DFT results

PBE run on baddeleyite-type NbNO (P21/c), +1.5% biaxial strain in the (001) plane finished: theoretical min. direct gap = 1.699 eV; vs measured: NbNO (P21/c): band gap 2.1 eV (film)
HSEsol run on MnZnAsF (P3m1), at 6 GPa finished: theoretical band gap Eg = 0.00 eV
PBE+D3(BJ) run on zincblende mercury(II) oxide (remark: doubtful) finished: mass per unit volume = 9.842 g/cm³; vs measured: HgO (Pnma): density 11.3 g/cm³
PET-OMAD-S (machine-learned potential) run on A15 V3Ge, +1% uniaxial strain along [111] finished: V/N = 13.0 Å³ per atom; vs measured: unstrained V3Ge (Pm-3n): volume 13.65 Å³/atom (diffraction)
LDA run on cubic dicalcium stannide (Fm-3m) finished: bulk elastic modulus = 35 GPa
PBEsol+D3 run on InGaPAs (Cm), -0.75% biaxial strain in the (001) plane finished: strain-induced change in total energy = 0.969 meV atom⁻¹, mean biaxial stress (tension positive) = -0.887 GPa
PBEsol run on WSO6 (P4212) finished: V/N = 13.6 Å³ per atom
LDA run on Cu2GaAlTe4 (I-4) (remark: doubtful) finished: electron effective mass = 0.08 m_0
revPBE run on Na2Hg (I4/mcm) (remark: doubtful) finished: N(E) within ~0.2 eV of EF = 0.391 states/eV per atom
SevenNet-l3i5 (machine-learned potential) run on Pb2HfTiO6 (Pmm2), -3% biaxial strain in the (001) plane, other dimensions held finished: strain-induced change in total energy = 27.21 meV atom⁻¹, mean biaxial stress (tension positive) = -11.16 GPa
MACE-MPA-0+D3(BJ) (machine-learned potential) run on YScGaN3 (Imm2) (remark: without LO-TO splitting) finished: top zone-centre optical mode = 568 cm-1
PBEsol run on PbCaZr2O6 (P4/mmm) finished: theoretical band gap Eg = 2.77 eV
PBE run on Hf2CSn MAX phase (P63/mmc) finished: V/N = 17.5 Å³ per atom
PBEsol run on NbSSe, sheet, -0.5% biaxial strain in its plane finished: N(E) within ~0.2 eV of EF = 0.881 states/eV per atom, strain-induced change in total energy = 0.888 meV atom⁻¹, mean in-plane 2D stress (positive = tensile) = -0.711 N/m
PBEsol run on β′-AuZn, at 15 GPa finished: cell length a = 3.039 Å, mass per unit volume = 15.52 g/cm³, mean nearest-neighbour (NN) spacing = 2.632 Å, minimum first-shell coordination distance d_min of Zn = 2.632 Å, d_max from Zn to its first coordination shell = 2.632 Å, relative volume change = -7.928 %; vs measured: AuZn (B2, Pm-3m) at ambient pressure: a = 3.12 Å
PBEsol run on GeSi2N4 (P21/m), -0.8% uniaxial strain along [010] finished: d_max from N to its first coordination shell = 1.850 Å, average strain perpendicular to the loading direction = 0.156 %
PET-OMAD-S (machine-learned potential) run on α-Ta5Si3 (I4/mcm), +1.6% biaxial strain in the (001) plane finished: strain-induced change in total energy = 9.652 meV atom⁻¹, mean biaxial stress (tension positive) = 5.993 GPa
PBE run on Sr2HfTiO6 (I4/m), +3.6% biaxial strain in the (001) plane, other dimensions held finished: electron effective mass = 0.79 m_0
r2SCAN run on ordered Hf0.75Zr0.25O2 (P-42m), -2.25% biaxial strain in the (001) plane (remark: doubtful) finished: strain-induced change in total energy = 21.93 meV atom⁻¹
PBE run on open-framework silicon (Si24) (Cmcm), +3% biaxial strain in the (100) plane finished: V/N = 23.0 Å³ per atom; vs measured: unstrained Si (Fd-3m): volume 20.02 Å³/atom (diffraction)
PBE run on ordered Sn3P0.5As1.5 (R-3m) (remark: doubtful) finished: N(E) within ~0.2 eV of EF = 0.277 states/eV per atom
LDA+U run on α-Sr2CrO4 finished: net magnetization = 0.29 μB/atom
PBEsol run on ordered Mg0.5Cd0.5Se (P3m1) finished: V/N = 27.1 Å³ per atom
PBE run on GST-225 (Cm) finished: V/N = 32.2 Å³ per atom